CuSCN in Pbca; HSEsol; atomic volume: 16.2 Å3/atom [experiment: volume = 16.53 Å³/atom (diffraction)]
A-type dipraseodymium trioxide in No. 164; PBE+D3; atomic volume: 15.9 Å3/atom [experiment: Pr2O3 (P321): volume = 15.40 Å³/atom (diffraction)]